Calculated properties

Q: What does HSE06 give for a neutral Nb vacancy in Zr4Nb2C3N3 (C2/m) (36-atom cell)?
A: The electronic DOS in a window of about ±0.4 eV centered on the Fermi energy is 0.161 states/eV per atom.

Q: What does r2SCAN give for AgMnZrS<sub>4</sub> (Imma) (remark: not the ground state)?
A: The density is 4.335 g/cc, the mean nearest-neighbour distance is 2.487 Å, the unit cell dimension a is 7.448 Å, the unit cell dimension b is 7.545 Å, the c lattice constant is 10.42 Å and the average distance from Ag to its 4 nearest neighbors is 2.482 Å.

Task: estimate the r2SCAN result for TaMoN<sub>2</sub> (P-3m1).
Answer: volume per atom 10.4 Å^3/atom

Q: What does HISS give for a thallium substitutional on aluminum (Tl<sub>Al</sub>) in Zr<sub>2</sub>AgAl (P4/mmm) (site fraction 1/8)?
A: The electronic DOS in a window of about ±0.4 eV centered on the Fermi energy is 0.625 states/eV per atom.

Q: What does PBEsol give for Fe substituting for Co (site 2 of 2) in Ti2IrCo2PtAl2 (P-4m2) (25% Fe)?
A: The electronic DOS in a window of about ±0.4 eV centered on the Fermi energy is 0.593 states/eV per atom, the spin polarisation near the Fermi level is 26.05 %, the total spin magnetic moment of the cell is 3.597 μ_B and the largest on-site spin moment is 1.110 μ_B.

Q: What does r2SCAN give for VMn<sub>2</sub>Co (110) (Fm-3m) (film thickness 4.0 Å) (remark: doubtful)?
A: The net spin moment is 1.53 μB per atom.

Task: estimate the r2SCAN0 result for a selenium substitutional on nitrogen (Se<sub>N</sub>) in CuBC<sub>4</sub>N<sub>4</sub> (P-43m) (site fraction 1/16) (remark: doubtful: the run may have ended in a false, metastable or unconverged electronic or spin state).
Answer: calculated maximum gap around the Fermi energy 2.493 eV and calculated electronic gap between occupied and empty levels 0.000 eV

Task: estimate the OFR2 result for RbKCl<sub>2</sub> (110) (Fm-3m) (film thickness 8.1 Å) (remark: doubtful: it includes the strain energy of another functional's geometry).
Answer: γ<sub>surf</sub> 0.24 J/m2

Task: estimate the PBEsol result for a neutral Sc vacancy in La2Sc2Ge2N (I4/mmm) (35-atom cell).
Answer: electronic DOS in a window of about ±0.4 eV centered on the Fermi energy 0.496 states/eV per atom

Task: estimate the r2SCAN+rVV10 result for a gold substitutional on cobalt (Au<sub>Co</sub>) (site 3 of 3) in RuCoAl<sub>2</sub> (P4mm) (site fraction 1/12).
Answer: electronic DOS in a window of about ±0.4 eV centered on the Fermi energy 0.496 states/eV per atom

Task: estimate the PET-OMat-S+D3(BJ) (machine-learned potential) result for a 2D form of Sn<sub>2</sub>SSe<sub>3</sub> (P-1) (number of layers: 2).
Answer: energy of cleavage 0.38 J/m2

Q: What does HSEsol give for Na<sub>2</sub>InGaS<sub>4</sub> (I-4)?
A: The calculated band gap is 3.37 eV.

Task: estimate the LDA result for a neutral Si vacancy (site 7 of 11) in GeSi15 (Pmm2) (32-atom cell, Ge-rich) (remark: doubtful: it includes the strain energy of another functional's geometry).
Answer: formation energy E<sub>f</sub> 3.53 eV

Measurements on undoped Lu2O2S (P-3m1) find a band gap of 4.48 eV (powder, diffuse reflectance).
Task: estimate the DD-PBE0+SOC result for a neutral missing sulfur atom (v<sub>S</sub>) in Lu<sub>2</sub>O<sub>2</sub>S (P-3m1) (30-atom supercell) (remark: doubtful).
Answer: calculated maximum gap around the Fermi energy 1.901 eV

Q: What does vdW-DF-C09 give for FeRh<sub>2</sub>Pt (100) (I-4m2) (film thickness 7.6 Å)?
A: The electronic DOS in a window of about ±0.2 eV centered on the Fermi energy is 1.301 states/eV per atom, the spin polarisation near the Fermi level is -3.81 % and the largest on-site spin moment is 3.265 μ_B.

Q: What does PBEsol give for a neutral missing zirconium atom (v<sub>Zr</sub>) in Zr<sub>3</sub>N (R-3c) (32-atom supercell)?
A: The electronic DOS in a window of about ±0.4 eV centered on the Fermi energy is 0.845 states/eV per atom.